First-principles data

Al2S3 (aluminum sulfide) [C2/m], (100) facet, 22.3 Å thick by hybrid DFT (HSE06) -> calculated direct band gap 2.704 eV [experiment: bulk Al2S3 (α, P61): band gap = 4.1 eV (300 K)]
ordered Cd0.5Hg0.5S (100) surface [P-4m2], 18.6 Å thick by HISS -> calculated direct band gap 1.892 eV
In2AlAs3 (110) surface [C2221], 16.9 Å thick by HISS -> calculated direct band gap 1.639 eV
LiLuS2 (101) surface [I41/amd], 9.5 Å thick by DFT (r2SCAN) -> calculated direct band gap 3.030 eV
Al2BP2As (11-20) surface [P3m1], 7.4 Å thick by hybrid DFT (HSE06) -> calculated direct band gap 1.703 eV
ordered In0.6Ga0.4As0.6Sb0.4 (100) surface [Imm2], 8.6 Å thick by hybrid DFT (HSE06) -> calculated direct band gap 1.237 eV
MgAg2TiSe4 [I-4] by hybrid DFT (HSE06) -> calculated direct band gap 2.399 eV
Pb3SnSe4 [P4/mmm], (110) surface, 6.1 Å film by HISS -> calculated direct band gap 1.861 eV
ordered BiSbS0.5Te2.5 [P2/m], 2D form, layer count 2 by GW (G₀W₀@r²SCAN) -> calculated direct band gap 0.871 eV
MgSn7O8 [Amm2], 2D form, layer count 2 by DFT (LDA) -> calculated direct band gap 1.590 eV
Bi2S3 (bismuth sulfide) [R-3c], (0001) facet, 6.2 Å thick by HSE12 -> calculated direct band gap 1.913 eV [experiment: Bi2S3 (Pnma): smallest direct gap = 1.7 eV (electrodeposited film)]
ZrS2IBr [P-1] by HSE06+D3 -> calculated direct band gap 2.351 eV
BaI4 (100) surface [P-1], 11.5 Å thick by DFT-PBEsol -> calculated direct band gap 1.555 eV
ordered Cd0.8Zn0.2S0.2Te0.8 (11-20) surface [R3m], 8.9 Å thick by DFT (LDA) -> calculated direct band gap 1.477 eV
AlB3N2P2 [Cm] by GW (G₀W₀@PBEsol) -> calculated direct band gap 2.876 eV, median energy of optical transitions 7.055 eV
Hg2ZnTe3 (100) surface [I-4m2], 4.5 Å thick by hybrid DFT (HSE06) -> calculated direct band gap 2.107 eV
Pb5S2I6 [C2/m], 2D form, layer count 2 by DFT (LDA) -> calculated direct band gap 1.814 eV [experiment: bulk Pb5S2I6 (C2/m): band gap = 1.73 eV (diffuse reflectance)]
CuInS2 (copper indium sulfide) [R3m], (11-20) facet, 5.8 Å thick by hybrid DFT (HSE06) -> calculated direct band gap 1.161 eV [experiment: bulk CuInS2 (I-42d): band gap = 1.55 eV (bulk)]
ordered CdS0.6Te0.4 [R3m] by HISS -> calculated direct band gap 1.005 eV, hole conductivity effective mass (directional harmonic mean) 0.327 mₑ
delafossite ScCuO2 (11-20) surface [R-3m], 8.0 Å thick by hybrid DFT (HSE06) -> calculated direct band gap 3.540 eV [experiment: bulk ScCuO2 (3-layer polytype, R-3m): optical gap = 3.88 eV (powder, UV-vis absorption spectra)]
BaMg2O3 (100) surface [Immm], 7.1 Å thick by hybrid DFT (HSE06) -> calculated direct band gap 3.961 eV
MgScGa, (110) film, about 9 Å thick by hybrid DFT (HSE06) -> calculated direct band gap 0.440 eV
TeS2 (tellurium disulfide) [C2], 2D form, 1 monolayer by HSE06+D3 -> calculated direct band gap 3.105 eV, hole conductivity effective mass (directional harmonic mean) 1.185 mₑ
LiVF6 (100) surface [C2/m], 11.3 Å thick by hybrid DFT (HSE06) -> calculated direct band gap 4.689 eV
Pb2SnS3, (100) thin film, approx. thickness: 8 Å, orientation: {110} (parent cubic basis), substitution: Zn for outermost Pb by hybrid DFT (HSE06) -> calculated direct band gap 1.356 eV
Sc2Se3 [R-3m] by HSE06+D3 -> calculated direct band gap 2.817 eV [experiment: Sc2Se3 (Fddd): band gap = 2.13 eV]
Mg2Al2S2Se3 [P-3m1] by HSE06+D3 -> calculated direct band gap 2.448 eV
SiP [R3m] by HSE12 -> calculated direct band gap 3.051 eV, hole conductivity effective mass (directional harmonic mean) 0.420 mₑ [experiment: SiP (Cmc21): band gap = 1.71 eV]
Y4N2Te3 (010) surface [C2/m], 8.1 Å thick by DFT-PBEsol -> calculated direct band gap 1.075 eV
Zr2PdSe6 (100) surface [C2/m], 9.9 Å thick by WC (remark: doubtful: the gap is so narrow that the bands may be crossed or inverted) -> calculated direct band gap 0.271 eV
ordered Cd0.5Zn0.5S (010) surface [Cm], 9.8 Å thick by hybrid DFT (HSE06) -> calculated direct band gap 2.923 eV
CdSiSb2, (110) thin film, thickness ≈ 9 Å, indices referred to the ordered cell, As substituted for the outermost Sb by HISS -> calculated direct band gap 1.162 eV